DFT results

## TaNb2N3 [Amm2, orthorhombic], sulfur replacing nitrogen (next to 2 Nb and 4 Ta), with 16.7% sulfur
MS2 results
electronic DOS in a window of about ±0.4 eV centered on the Fermi energy: 0.188 states/eV per atom

## pyrite-type osmium disulfide (001) surface [Pa-3, cubic], 11.3 Å thin film
PET-OMat-S (machine-learned potential) results
E_surf: 1.3 J m-2

## PtTe (10-11) surface [R-3m, rhombohedral], 13.5 Å thin film
DFT-PBEsol results
E_surf: 0.9 J m-2

## Mg2ZnO3 (001) surface [Immm, orthorhombic], 9.1 Å thin film
SevenNet-0+D3(BJ) (machine-learned potential) results
E_surf: 2.5 J m-2

## AgP2 (silver diphosphide) [P21/c, monoclinic], (001) slab, 18.1 Å thin film
HSE06@PBE results
calculated smallest valence-to-conduction band gap at the same k-point: 0.865 eV

## Nb2CN [R-3m, rhombohedral], neutral missing nitrogen atom, 28-atom supercell
r2SCAN+SOC results
electronic DOS in a window of about ±0.4 eV centered on the Fermi energy: 0.312 states/eV per atom

## Nb3VO8 [Immm, orthorhombic]
HSEsol results
calculated electronic band gap: 0.0 eV

## ScInZr2N4 [R3m, rhombohedral], aluminum replacing indium, on 1 of 4 sublattice sites
PET-OMAD-S (machine-learned potential) results
substitution energy E_sub: -2.5 eV

## ordered Zr0.5Ti0.5O2 [Pmma, orthorhombic], niobium replacing titanium, with 25% niobium
HSE03 results
remark: doubtful
total magnetic moment per cell: 0.000 Bohr magnetons
max. atomic spin moment m_s: 0.000 Bohr magnetons

## SrCaTi2O6 [I-42m], (100) surface, 10.8 Å film
DFT-PBEsol results
calculated electronic band gap: 2.6 eV

## RhNi2Al3 (001) surface [C2/m, monoclinic], 12.4 Å thin film
DFT-PBEsol results
vacuum work function: 4.9 eV

## IrCo2Ni [P3m1]
DFT-PBEsol results
unit-cell parameter a: 2.583 Å
lattice parameter c: 16.12 Å

## MgSnN2 (magnesium tin nitride) [R3m, rhombohedral], (11-20) slab, 8.4 Å thin film
DFT (r2SCAN) results
remark: doubtful: it includes the strain energy of another functional's geometry
E_surf: 1.5 J m-2

## monoclinic magnesium tungstate
DFT-PBEsol results
calculated smallest valence-to-conduction band gap at the same k-point: 3.223 eV
lab value: band gap = 4.95 eV (77 K, excitation threshold of thermally stimulated luminescence)

## zinc blende beryllium telluride
r2SCAN+D4 results
volume: 22 Å3/atom

## CdHg2Te3 (010) surface [Imm2, orthorhombic], 13.8 Å thin film
DFT-PBEsol results
E_surf: 0.2 J m-2

## TiVO4 [I-4m2, tetragonal]
DFT-PBEsol results
net magnetic moment μ: 0.2 Bohr magnetons per atom

## WC-type molybdenum phosphide (11-20) surface, 9.7 Å thin film
RPBE results
remark: doubtful: it includes the strain energy of another functional's geometry
E_surf: 2.2 J m-2

## Li2AuGa (110) surface [F-43m, cubic], 6.5 Å thin film
DFT-PBEsol results
E_surf: 1.0 J m-2

## Fe2CoNiAl4 [P4/mmm]
EAM (force field) results
ΔH_mix relative to FeNiAl2 (Fm-3m) and FeCoAl2 (Fm-3m): 0.162 meV/atom

## ordered Mg0.25Zn0.75O (010) surface [Cm, monoclinic], 6.5 Å thin film
DFT-PBEsol results
valence band maximum below the vacuum level: 5.9 eV

## Zr3C2 [R-3c], Hf substituting for Zr, 8.33% Hf
DFT-PBEsol results
unit-cell parameter a: 5.696 Å
lattice parameter c: 16.04 Å
average of the 4 shortest interatomic distances from the doping site: 2.288 Å
ΔV_atom/V_atom: -0.381 %

## KCl (potassium chloride), film with its surfaces parallel to the (110) planes, approximately 11 Å thick, with Na on the outermost K sites
revPBE results
calculated electronic band gap: 4.2 eV

## PAsO4, fluorine replacing oxygen (site 1 of 3) in a sheet, on 1 of 16 sublattice sites
HSE06@PBE results
remark: doubtful
CBM depth below vacuum: 3.9 eV

## Ru2CoSn [Fm-3m, cubic], manganese replacing ruthenium, on 1 of 16 sublattice sites
DFT-PBE results
unit-cell parameter a: 6.197 Å
average of the 8 shortest interatomic distances from the doping site: 2.657 Å
ΔV_atom/V_atom: -0.043 %

## NbCo2 [I41/amd, tetragonal]
DFT-PBEsol results
calculated electronic band gap: 0.0 eV
lab value: NbCo2 (MgCu2 type, Fd-3m): band gap = 0 eV (a metal, no gap)

## RuCoAl (100) surface [I4mm, tetragonal], 7.1 Å thin film
DFT-PBE results
vacuum work function: 4.2 eV

## WMoN [I41md], (110) surface, 6.0 Å film
WC results
remark: doubtful: it includes the strain energy of another functional's geometry
E_surf: 3.0 J m-2

## CoZnTe2 [P-4m2, tetragonal], neutral cobalt self-interstitial, biaxial ε_∥ = +3% on (001), 32 atoms/cell
DFT (r2SCAN) results
remark: doubtful: the moment doesn't fit the electron count, so bands are partly filled on this k-mesh
total magnetic moment per cell: 2.333 Bohr magnetons
max. atomic spin moment m_s: 2.103 Bohr magnetons

## WSSe [P3m1], Cl substituting for Se (site 2 of 4), 1 in 12
SevenNet-0+D3(BJ) (machine-learned potential) results
substitution energy E_sub: -0.1 eV

## Ca, (110) film, about 10 Å thick
DFT-PBEsol results
unit-cell parameter a: 3.846 Å
b lattice parameter: 5.439 Å
mean distance to the closest neighbouring atom: 3.810 Å
geometric thickness (center to center of the outermost atoms): 7.614 Å

## HfNi2Si2 [I4/mmm, tetragonal], bismuth replacing silicon, on 1 of 10 sublattice sites
DFT-PBEsol results
electronic DOS in a window of about ±0.4 eV centered on the Fermi energy: 0.489 states/eV per atom